Simulation summary

Compound, Symmetry, System, measured, Method, Remark, Result
Al3GaP2As2, No. 6, +1.6% [001] uniaxial strain, -, PET-OMAD-S (machine-learned potential), -, V/N 21.7 Å3/atom
Al3AsSb2, No. 156, -, -, PET-OMAD-S (machine-learned potential), -, elastic constant C44 26.04 GPa
TiN, -, (001) plane strained biaxially by -1.5%, "unstrained TiN (cubic (fcc), Fm-3m): density 5.4 g/cm³", PBEsol, -, theoretical density 5.660 g/cm^3; average nearest-neighbour interatomic distance 2.071 Å; shortest Ti–neighbor distance in the first coordination shell 2.071 Å; longest Ti–neighbour distance in the first coordination sphere 2.117 Å; strain perpendicular to the (001) plane 0.680 %
CsCl, No. 225, same cell size and shape as RbCl, unstrained CsCl (Pm-3m): static permittivity 6.95, PBE+D3(BJ), -, ε(0) 4.6
PbMg2, No. 225, (001) plane strained biaxially by +1.5%, "unstrained PbMg2 (Fm-3m): volume 26.38 Å³/atom (293 K, diffraction)", PBEsol, -, V/N 27.5 Å3/atom
PbI2, -, two-dimensional crystal, -, vdW-DF-cx, -, VBM depth below vacuum 6.15 eV
RuAl2, No. 164, -, -, PET-OMAD-S (machine-learned potential), -, V/N 14.6 Å3/atom
Cd3Pd, No. 221, -, -, PET-OMat-S (machine-learned potential), -, elastic constant C11 78.82 GPa; elastic constant C12 80.21 GPa; elastic constant C44 31.25 GPa
Li2F, P-3m1, -, -, r²SCAN, -, formation energy per atom -1.99 eV/atom
cubic HfSrO3, -, -1.6% [110] uniaxial strain, "unstrained HfSrO3 (cubic perovskite, Pm-3m): band gap 6.1 eV", HSE06@PBE, -, calculated VBM–CBM gap 5.41 eV
GeO2, No. 9, (001) plane strained biaxially by +1.5%, "unstrained GeO2 (rutile, P42/mnm): band gap 4.68 eV", PBE, -, calculated VBM–CBM gap 3.29 eV
Y2AgGe2, No. 127, (100) plane strained biaxially by +1%, -, PBE, -, V/N 22.1 Å3/atom
GeSi5N8, No. 82, -, -, PBEsol, -, "lowest zone-center optical phonon frequency (negative if imaginary) 217.5 1/cm; orientationally averaged electronic relative permittivity εr,∞ 4.880; static refractive index n(0) averaged over directions 2.209; optical anisotropy Δn (ne − no) 0.000"
TiCoPd3Si10, R3m, -, -, vdW-DF, doubtful: it includes the strain energy of another functional's geometry, formation energy per atom -0.05 eV/atom
Mo5B2Si, I4/mcm, +2.4% biaxial strain in the (001) plane, -, r²SCAN, -, strain perpendicular to the (001) plane -2.198 %
AcN, No. 186, (0001) plane strained biaxially by -0.75%, -, LDA, -, density of electronic states g(E) within roughly 0.2 eV on either side of the Fermi level 0.080 states/eV per atom
BiSbS3, -, "two-dimensional crystal, uniaxial strain εyy = -1.5%, y in-plane and ⊥ shortest lattice vector", -, r²SCAN, doubtful, electron affinity χ 5.08 eV
SrHg, Pm-3m, -, volume 30.16 Å³/atom (diffraction), PET-OMAD-S (machine-learned potential), -, V/N 30.0 Å3/atom
SrH2, Fm-3m, -, "SrH2 (Pnma): volume 14.93 Å³/atom (293 K, diffraction)", PBE+U, -, V/N 16.8 Å3/atom
C, -, two-dimensional crystal, -, PBE, -, lowest zone-center optical phonon frequency (negative if imaginary) 874.7 1/cm
Cd3MgS2Se2, No. 38, (010) plane strained biaxially by -2.4%, -, r²SCAN, -, harmonic mean of the directional hole effective masses 0.376 mₑ
MnFeNaO4, No. 74, -, -, PBE, -, V/N 11.4 Å3/atom
Tm2NiS4, Fd-3m, -, -, PBE, -, formation energy per atom -1.70 eV/atom
AlGa2InSe6, No. 146, -, -, PBEsol, doubtful, density of electronic states g(E) within roughly 0.2 eV on either side of the Fermi level 0.012 states/eV per atom
Hf2PbSrO6, No. 123, -, -, SevenNet-0 (machine-learned potential), -, lowest zone-center optical phonon frequency (negative if imaginary) -96.47 1/cm
Sc2AlN3, No. 12, "C2/m site ordering, fraction of unlike pairs = 44%", -, PBE, -, V/N 10.5 Å3/atom
rock-salt ZnO, Fm-3m, -, "ZnO (hexagonal, P63mc): electron mass 0.27 m_e (300 K)", PBEsol, -, effective mass of electrons 0.18 mₑ
Hf4Co4Si7, No. 139, -, -, PBE, -, V/N 13.9 Å3/atom
GaIn3P4, No. 215, (111) plane strained biaxially by +1.2%, "In0.75Ga0.25P (P63mc): band gap 1.6 eV (nanostructure, 10 K, photoluminescence assigned to band-to-band emission)", HSE06@PBE, -, calculated VBM–CBM gap 1.14 eV
Ta4WVC6, P3m1, -, -, PBE, -, theoretical density 13.24 g/cm^3; average nearest-neighbour interatomic distance 2.196 Å; unit cell dimension a 3.132 Å; unit-cell edge length c 15.21 Å; mean distance between the vanadium site and the 6 closest atoms 2.155 Å
HfTiO4, P21, -, -, PET-OMat-S (machine-learned potential), -, V/N 10.8 Å3/atom
As5SbSe4Te5, Cm, -, -, MACE-MPA-0 (machine-learned potential), -, formation energy per atom -0.07 eV/atom